Calculated properties

## In5GaP6 (space group Pm), Cd substituting for In (site 1 of 5), 1 in 10
PET-OMat-S (machine-learned potential) results
substitutional energy: 0.8 eV

## KMnO2 (space group Pnma)
PBEsol results
calculated max. energy gap near EF: 1.502 eV
calculated energy of the lowest unoccupied state relative to the highest occupied state: 1.502 eV

## D019 Zr3Al (0001) surface, d_slab = 10.0 Å
WC results
remark: doubtful: it includes the strain energy of another functional's geometry
surface energy per unit area: 1.8 J/m2

## BiMn2SbO6 (space group R3, no. 146), Sb_Mn^{0} (site 2 of 2), 30-site supercell
PBEsol results
net magnetic moment of the simulation cell (spin only): 22 Bohr magnetons
largest on-site spin moment: 4.183 Bohr magnetons

## ordered Cd0.5Zn0.5S0.75Se0.25 (space group P3m1, no. 156), Va_S^{0} (next to 4 Cd), vs. pure elements, 32 atoms/cell
PET-OMat-S (machine-learned potential) results
E_f: 2.6 eV

## HfZr4C2N3 (space group Cm)
r²SCAN results
mean density of states in a window of roughly ±0.4 eV centred on EF: 0.243 states/eV per atom

## TaPbS2 (11-20) surface (space group P63/mmc, no. 194), d_slab = 8.2 Å
LDA results
surface energy per unit area: 1.4 J/m2

## K2NiF4-type Ba2ZrS4 (100) surface, d_slab = 4.9 Å
PET-MAD-S 1.6 (machine-learned potential) results
surface energy per unit area: 0.4 J/m2

## Ba2TiPbO6 (space group Fm-3m), neutral Ba vacancy, 30-atom cell
PBE results
calculated max. energy gap near EF: 1.419 eV
calculated energy of the lowest unoccupied state relative to the highest occupied state: 0.000 eV

## orthorhombic perovskite strontium hafnate (space group Pnma, no. 62)
r²SCAN results
formation energy per atom: -3.7 eV per atom
lab value: formation enthalpy -1784 kJ/mol (298 K, Kubaschewski's thermochemical tables)

## SnBiSbTe4, 2D slab
HSEsol results
remark: doubtful
ionization energy: 4.7 eV

## zinc silicon nitride (space group R3m, no. 160), Ga_Si, 1/7 substitution
LDA results
calculated max. energy gap near EF: 1.169 eV
calculated energy of the lowest unoccupied state relative to the highest occupied state: 0.000 eV

## RuAl2 (110) surface (space group I4/mmm, no. 139), d_slab = 17.8 Å
PBEsol results
work function φ: 4.5 eV

## La4AgAuCu2Se8 (space group P2, no. 3)
SevenNet-0 (machine-learned potential) results
formation energy per atom: -1.3 eV per atom

## Cd2MnS3 (space group P3m1, no. 156), Cl_S (next to 3 Cd and 1 Mn), 1/12 substitution
r²SCAN results
remark: not the ground state; doubtful: the moment doesn't fit the electron count, so bands are partly filled on this k-mesh
net magnetic moment of the simulation cell (spin only): 19.8 Bohr magnetons
largest on-site spin moment: 4.285 Bohr magnetons

## CoCu (space group R-3m, no. 166)
MEAM (force field) results
lowest optical-branch frequency at the BZ center (negative for an imaginary mode): 124.8 cm^-1

## perovskite barium zirconium sulfide (space group Pnma, no. 62), Va_Zr^{0}, vs. pure elements, 40 atoms/cell
PBEsol results
E_f: 6.8 eV

## TaWS2Se2 (space group P3m1, no. 156), Ta_W^{0}, 24-site supercell
r²SCAN results
remark: doubtful
mean density of states in a window of roughly ±0.4 eV centred on EF: 0.442 states/eV per atom

## hexagonal hafnium diboride, O_B, 1/16 substitution
PBEsol results
substitutional energy: 1.8 eV

## Al6InGeP6As2 (space group P1, no. 1), two dopants in close proximity
RPBE results
calculated max. energy gap near EF: 1.062 eV
calculated energy of the lowest unoccupied state relative to the highest occupied state: 0.000 eV

## GaAlP2 (space group R3m), Ge substituting for Al, 1 in 7
PET-OMat-S (machine-learned potential) results
substitutional energy: 0.9 eV

## monoclinic InGaO3 (100) surface (space group C2/m, no. 12), d_slab = 12.7 Å
HSE06@PBE results
calculated direct band gap: 3.405 eV
lab value: bulk InGaO3 (β-Ga2O3 type, C2/m): band gap 3.3 eV (approximate)

## ZrGe2Si3O12 (space group P1, no. 1)
MACE-MPA-0+D3(BJ) (machine-learned potential) results
remark: doubtful: the cell and its end members may not have kept one structure
mixing energy relative to GeSiO4 and ZrSiO4 in the P2 structure: 1.482 meV per atom

## 2H-tin disulfide (space group P-3m1, no. 164), 2D slab, 1-layer-thick film
optB88-vdW results
formation energy per atom: -0.4 eV per atom